First-principles data

compound, space group, system, theory, remark, result, measured
(10-10) trigonal Sc2AlN3 surface, No. 164, 10.8 Å thick layer, LDA, -, ionization potential 4.1 eV, -
(010) orthorhombic ZrPtGe2 surface, No. 31, 6.2 Å thick layer, PBEsol, -, average distance from each atom to its closest neighbor 2.595 Å; slab thickness between the outermost nuclei 4.648 Å; smallest interatomic separation 2.515 Å, -
In2AlP2As, Cm, -, revPBE+D3(BJ), -, hole effective mass (harmonic mean over directions) 0.188 mₑ, -
cubic perovskite yttrium orthoaluminate, -, -, PBEsol, -, mean atomic volume 10 Å3/atom, YAlO3 (P63/mmc): volume 12.34 Å³/atom (diffraction)
(11-20) A-type yttrium oxide surface, -, 5.5 Å thick layer, MACE-MPA-0 (machine-learned potential), -, E_surf 1.5 J/m2, "Y2O3 (cubic, Ia-3): mean surface energy 1.66 J/m² (surface enthalpy)"
W2MoSi6, C2/m, "neutral Si vacancy (next to 5 Si and 5 W), 27-atom cell, from the pure elements", r2SCAN+SOC, doubtful: it includes the strain energy of another functional's geometry, ΔEf 2.8 eV, -
trigonal Sc2Ge2Se3S2, No. 164, -, rVV10, -, CBM effective mass 0.30 mₑ, -
Sb4S3Te3, C2/m, -, PBE, without LO-TO splitting, highest Γ-point phonon frequency 237 cm⁻¹, -
orthorhombic InGaAlN3, No. 44, "neutral In-site vacancy (V(In)), simulation box of 30 atoms", r²SCAN, -, net μ_spin per cell 3 μ_B; highest spin magnetic moment among all atomic sites 0.511 μ_B, -
(11-20) rhombohedral MgZnS2 surface, No. 160, 5.8 Å thick layer, HSE06@PBE, -, calculated bandgap 3.9 eV, -
(110) tetragonal Ni3Zn2Ga surface, No. 123, 3.9 Å thick layer, r²SCAN, -, calculated bandgap 0.0 eV, -
(11-20) trigonal InGaAlAs3 surface, No. 156, 6.2 Å thick layer, PBEsol, -, average distance from each atom to its closest neighbor 2.481 Å; slab thickness between the outermost nuclei 4.856 Å; smallest interatomic separation 2.437 Å, -
α-NaFeO2-type potassium bismuth sulfide, -, -, PBEsol, -, E_form -0.8 eV atom⁻¹, -
(110) cubic double perovskite barium yttrium tantalate surface, -, 11.9 Å thick layer, PBE, -, ionization potential 5.2 eV, -
orthorhombic Fe2CoPd, No. 63, -, optB88-vdW, -, mean density of states in a window of roughly ±0.2 eV centred on EF 0.720 states/eV per atom; spin polarization P close to the Fermi level -59.36 %; highest spin magnetic moment among all atomic sites 2.691 μ_B, -
B2 RuGa, -, -, r²SCAN, -, mean density of states in a window of roughly ±0.4 eV centred on EF 0.739 states/eV per atom, -
tetragonal titanium orthosilicate, No. 82, "Al-for-Si substitution (Al(Si)), substitution level 1/4", PBE, -, unit cell dimension a 5.690 Å; c-axis length 8.047 Å; average distance from the dopant site to its 4 nearest neighbors 1.767 Å; volume change per atom 2.824 %, -
tetragonal HfZr2TiO8, No. 82, -, PBEsol, -, unit cell dimension a 5.011 Å; c-axis length 10.36 Å, -
ZrN, P63/mmc, "C substituting for N, under +0.8% of biaxial strain in the (0001) plane, 1 in 18", optB88-vdW, doubtful: it includes the strain energy of another functional's geometry, substitution energy 2.1 eV, -
Co3AlFe2, P-3m1, -, PBE, doubtful: it includes the strain energy of another functional's geometry, mixing energy relative to CoFe and CoAl in the Pm-3m structure -12.60 meV per atom, -
zinc-blende GaAs, F-43m, "(110) surface, 8.2 Å film", PBE, -, EA 3.9 eV, "electron affinity 4.07 eV (single crystal, (110) face, photoelectric threshold minus gap)"
NbSiC2, P3m1, "Ga substituting for Si (site 2 of 2), 12.5% Ga", LDA, doubtful, average distance from the dopant site to its 4 nearest neighbors 2.046 Å, -
rhombohedral ScGaZnO4, No. 160, "Cd-for-Sc substitution (Cd(Sc)), substitution level 1/4", PET-OMat-S (machine-learned potential), -, substitution energy 7.5 eV, -
SbBN2, R3m, "(11-20) surface, 7.2 Å film", PBEsol, "doubtful: the cells may differ in a second way, such as a distortion that only some of them made, so their differences needn't come from the stated change", calculated bandgap 0.7 eV, -
rhombohedral TaV2B6, No. 166, -, r²SCAN, -, mean density of states in a window of roughly ±0.4 eV centred on EF 0.403 states/eV per atom; polycrystalline shear modulus in the Voigt-Reuss-Hill approximation 235.8 GPa; Young's modulus E in the Hill approximation 560.0 GPa; maximum zone-centre vibrational frequency of the computational cell 917.8 cm⁻¹; mixing energy relative to VB2 and TaB2 in the P6/mmm structure 19.20 meV per atom; ν_VRH 0.187, -
rhombohedral TiCrC2, No. 166, -, LDA, -, calculated bandgap 0.0 eV, -
2H-tin disulfide, -, "freestanding sheet, 3-layer-thick film", HSE06@PBE, -, calculated bandgap 2.2 eV, SnS2 (P-3m1): band gap 2.27 eV (monolayer)
Fe2PtPd, Pmmm, "(110) surface, 6.5 Å film", PBEsol, -, mean density of states in a window of roughly ±0.2 eV centred on EF 0.858 states/eV per atom; spin polarization P close to the Fermi level -66.93 %, -
orthorhombic Sb4S3Se3, No. 31, "freestanding sheet, 1-layer-thick film", r2SCAN+D3(BJ), -, cleaving energy 0.5 J/m2, -
Ti6C5N, C2/m, "As substituting for C (site 1 of 3), 1 in 15", LDA, -, mean density of states in a window of roughly ±0.4 eV centred on EF 0.232 states/eV per atom, -
trigonal CaZn2AsBi, No. 156, -, PW91, -, calculated bandgap 0.0 eV, -
orthorhombic SiGe7, No. 25, "neutral Ge interstitial (Ge(i)), Si-rich limit, 32-atom supercell", PBE, doubtful, ΔEf 3.4 eV, -